Computed values

Within rVV10, C₆H₅NO₃ (space group #11) (at 2 GPa) is found to have a hole effective mass (harmonic mean over directions) of 1.965 mₑ.
Within optPBE-vdW, Sn₂PtS₆ (space group #12) is found to have a V/N of 23 Å³/atom.
Lu₂TiNbO₇ (space group #63) was studied in mBJ, where its maximum site-projected spin moment equals 0.888 Bohr magnetons.
InCr4NiSe8 (space group F-43m) (+2.25% uniaxial strain along [001], other dimensions held) was studied in DFT-r2SCAN, where its average nearest-neighbor distance equals 2.521 Å, its minimum first-shell coordination distance d_min of In equals 2.579 Å and its distance from indium to the furthest atom in its first coordination sphere equals 2.579 Å.
Within DFT (LDA), C9H5N (space group P-1) is found to have a calculated energy band gap of 2.8 eV.
NbPt₃ (space group #221) was studied in DFT-r2SCAN, where its density equals 17.95 g cm⁻³, its average nearest-neighbor distance equals 2.810 Å, its a equals 3.974 Å and its ⟨d⟩ from the Pt site to its 12 NNs equals 2.810 Å.
Within HSE03, SrMg₂Zn₆ (space group #71) is found to have an electronic density of states near the Fermi level (within about 0.2 eV) of 0.348 states/eV per atom.
CaH2O2 (space group P-3m1) was studied in HISS, where its calculated energy band gap equals 7.1 eV.
Ti₆NiBi₂ (space group #189) was studied in LDA (VWN), where its calculated energy band gap equals 0.0 eV.
C8H18P2O4 (space group C2/m) was studied in r2SCAN+D3(BJ), where its V/N equals 10 Å³/atom.
Ba₄Rh₂AgAuN₂ (space group #123) (P4/mmm order with 100% unlike pairs) was studied in DFT-HSE06, where its calculated energy band gap equals 0.0 eV.
Cu₅AuAgIn₅ (space group #8) was studied in DFT-PBEsol, where its formation energy per atom equals 0.0 eV/atom.
Within SCAN, NaCu₂VS₄ (space group #111) is found to have an average electron effective mass of 2.96 mₑ.
Within mTASK, manganese diboride (MnB₂) (space group #191) (+1.2% uniaxial strain along [0001]) is found to have a calculated energy band gap of 0.0 eV. When unstrained MnB2 (P6/mmm) is measured, the band gap is 0 eV (a metal, no gap).
Cd₃Be₂STe₄ (space group #8) was studied in OFR2, where its average electron effective mass equals 0.15 mₑ.
Within PBEsol+SOC, ScNbMnFe (space group #131) (+1.5% biaxial strain in the (001) plane) is found to have a magnetic moment per atom of 0.1 Bohr magnetons per atom.
WCu₇ (space group #139) was studied in DFT-PBEsol, where its calculated energy band gap equals 0.0 eV.
VPdAu (space group #47) was studied in DFT-r2SCAN, where its electronic density of states near the Fermi level (within about 0.2 eV) equals 0.699 states/eV per atom.
Within rev-vdW-DF2, GeIn₂Te₄ (space group #166) is found to have an electronic density of states near the Fermi level (within about 0.2 eV) of 0.304 states/eV per atom.
fluorite-type PtSn₂ (+1.5% biaxial strain in the (111) plane) was studied in HISS+SOC, where its V/N equals 22 Å³/atom. Measurements on unstrained PtSn2 (Fm-3m) find a volume of 22.19 Å³/atom (diffraction).
Within DFT-PBEsol, Ta₃W₂Mo₃ (space group #47) is found to have a 589 nm reflectivity of 53.29 % and an optical constant n at 193 nm of 1.048.
ordered Y₃RhAl₂.₅In₀.₅Ge₂ (space group #38) was studied in r2SCAN+D3(BJ), where its V/N equals 20 Å³/atom.
Co5NiSi6 (space group C2/m) was studied in BEEF-vdW, where its magnetic moment per atom equals 0.1 Bohr magnetons per atom.
Within DFT-r2SCAN, Nb₄ZrC₄ (space group #87) (on the lattice of Hf4ZrC4) is found to have an average nearest-neighbor distance of 2.141 Å and a ⟨d⟩ from the Nb site to its 5 NNs of 2.285 Å.
Within MACE-MPA-0+D3(BJ) (machine-learned potential), YScN2 (space group C2) is found to have a Voigt–Reuss–Hill shear modulus of 149.0 GPa, a VRH Young's modulus of 356.2 GPa, a νH of 0.195, a vL (polycrystal) of 8.697 km s⁻¹, an isotropic aggregate VS of 5.351 km s⁻¹ and a Debye temperature (elastic) of 749.3 K.
Within DFT-PBEsol, Sc6S2OSe6 (space group Imm2) (-1.2% biaxial strain in the (001) plane) is found to have an E(ε) − E(0) of 0.660 meV atom⁻¹ and an average in-plane stress (tensile positive) of -0.303 GPa.
AgCd₂GaS₂Se₂ (space group #8) was studied in HSEsol, where its calculated lowest direct band-gap energy E_dir equals 0.872 eV.
Mn₅Fe (space group #65) was studied in DFT-r2SCAN (remark: doubtful: two programs disagree under PBEsol), where its V/N equals 15 Å³/atom.
Within DFT-PBEsol, Sc₄WMn₅ (space group #123) (spins ferromagnetic) is found to have an electronic density of states near the Fermi level (within about 0.4 eV) of 1.176 states/eV per atom and a maximum site-projected spin moment of 2.111 Bohr magnetons.
vacancy-ordered double perovskite cesium hexabromotellurate (+1.5% uniaxial strain along [001]) was studied in DFT-HSE06, where its calculated energy band gap equals 2.8 eV. In experiments on unstrained Cs2TeBr6 (Fm-3m), the optical gap is 1.9 eV (powder, absorption edge).
KTlCdSnS₄ (space group #23) was studied in SCAN, where its calculated energy band gap equals 2.9 eV.
Within DFT-r2SCAN, NiGaSe₂ (space group #31) is found to have a V/N of 21 Å³/atom.